Hf2In5 (P4/mbm): calculated and measured properties

Lattice constant c. Calculations give 3.054 Å with r²SCAN. Experiment gives 3.057 Å (single crystal, single-crystal X-ray diffraction).

Lattice constant a. Calculations give 10.32 Å with r²SCAN. Experiment gives 10.247 Å (single crystal, single-crystal X-ray diffraction).